Simulation summary

LuSi2TaO8 (I-4), -1.2% biaxial strain in the (001) plane; DFT (PBE); computed smallest direct gap: 3.597 eV
SbTaS4 (P3m1); DFT (PBEsol); density of states within about 0.2 eV of the Fermi level: 0.533 states/eV per atom
HfTaN2 (P-6m2), at 2 GPa; DFT (PBEsol) (remark: without LO-TO splitting); highest zone-center phonon: 672 cm-1
β-Ge3N4 (P63/m), +0.75% biaxial strain in the (0001) plane; DFT (PBE) (remark: doubtful: it includes the strain energy of another functional's geometry); energy relative to the unstrained cell: -5.413 meV/atom
Ba2BiPbO6 (C2/m); DFT (r2SCAN); density of states within about 0.2 eV of the Fermi level: 0.093 states/eV per atom
Fe (Fm-3m); PET-OMat-S (machine-learned potential); shear modulus (Hill average): 99.55 GPa; Young's modulus (Hill average): 227.8 GPa; elastic constant C11: 166.4 GPa; elastic constant C12: 76.92 GPa; elastic constant C44: 168.6 GPa; Poisson's ratio (Hill average): 0.144 [experimental value: Fe (Im-3m): Young's modulus = 210 GPa (welded), Poisson's ratio = 0.28 (welded); Fe (bcc, Im-3m): shear modulus = 81.6 GPa]
SnZrWSe6 (P3m1); rev-vdW-DF2; density of states within about 0.2 eV of the Fermi level: 0.237 states/eV per atom
cubic SrSnO3 (Pm-3m), at 12 GPa; SevenNet-l3i5 (machine-learned potential); bulk modulus: 198 GPa
MoRh (R-3m), +2% biaxial strain in the (0001) plane, other dimensions held; DFT (r2SCAN); density of states within about 0.2 eV of the Fermi level: 0.892 states/eV per atom; mean Fermi velocity: 6.035 10⁵ m/s
zinc-blende BN, -2% biaxial strain in the (001) plane; GFN1-xTB (tight binding) (remark: without LO-TO splitting); highest zone-center phonon: 1046 cm-1 [experimental value: unstrained BN (zinc blende (cubic), F-43m): highest zone-centre phonon = 1056 cm⁻¹ (Raman scattering)]
ordered Hf0.5Zr0.5O2 (P21/m), +2% biaxial strain in the (001) plane; DFT (PBEsol); electron effective mass: 0.87 m_e
ordered AlAs0.25Sb0.75 (P3m1); DFT (PBE); bulk modulus: 52 GPa